DFT results

Compound  Symmetry  Case  Method  Result  experiment
Ga$_4$ZnCdO$_8$  F$\bar{4}$3m  -  DFT-PBEsol  volume 10.9 Å³ per atom  -
MgFeO2  R-3m  -  HSE03  largest spin moment on one atom 3.494 μB  -
CaC2-type SrC$_2$  -  -  GW (G0W0@PBE)  theoretical band gap 3.53 eV  -
ZnCd$_2$S$_2$Se  I$\bar{4}$m2  -  DFT-PBEsol  volume 23.9 Å³ per atom  -
IrRhPt6  P-6m2  -  DFT-r2SCAN  density 20.21 g/cm³; mean distance to the nearest neighbour 2.715 Å; lattice constant a 5.462 Å; lattice constant c 4.661 Å; mean distance from the Pt site to its 12 nearest neighbours 2.773 Å  -
AgNaF$_2$  P3m1  -  DFT-PBE  mean electron effective mass 0.62 electron masses  -
hexagonal Y$_2$O$_3$  P$\bar{3}$m1  -  DFT-PBE  volume 13.7 Å³ per atom  Y2O3 (Ia-3): volume 14.81 Å³/atom (diffraction)
Pb2HfSnO6  P4/mmm  at 2.5 GPa  DFT-PBE  change in volume -1.518 %  -
PbCu$_2$GeS$_4$  I$\bar{4}$  (001) biaxial strain, ε = -2.4%  DFT-r2SCAN  volume 21.4 Å³ per atom  -
Al$_6$N$_5$P  P3m1  lattice fixed to that of Ga$_6$N$_5$P  SCAN  density of states within about 0.4 eV of the Fermi level 0.039 states/eV per atom  -
V$_6$Sr$_2$BaO$_{18}$  C222  -  PBE+U  net magnetic moment 0.00 μB per atom  -
ScYO$_3$  Pm$\bar{3}$m  -  rSCAN  theoretical smallest direct gap 2.827 eV  -
Nb$_5$N$_6$  P6$_3$/mcm  (11$\bar{2}$0) biaxial strain, ε = -1.5%  DFT (LDA)  density of states within about 0.4 eV of the Fermi level 0.276 states/eV per atom; energy relative to the unstrained cell 9.668 meV/atom; mean in-plane stress, positive in tension -9.540 GPa  -
PtCo$_2$Ge  Fm$\bar{3}$m  -  DFT-PBE  density of states within about 0.2 eV of the Fermi level 1.141 states/eV per atom; mean Fermi velocity 2.537 10⁵ m/s; spin polarisation near the Fermi level -59.21 %; largest spin moment on one atom 1.362 μB  -
GaCu$_2$Ag$_3$Ni$_2$  Pmmm  (001) biaxial strain, ε = -2%  DFT-PBE  lattice constant a 3.744 Å; lattice constant b 3.968 Å; lattice constant c 7.541 Å; density 9.455 g/cm³; mean distance to the nearest neighbour 2.630 Å; shortest distance from Cu to its first shell of neighbours 2.642 Å  -
BaCa2Ti3O9  Cmmm  on the lattice of BaSr2Ti3O9  DFT-PBEsol  mean distance to the nearest neighbour 2.103 Å; mean distance from the Ca site to its 12 nearest neighbours 2.754 Å  -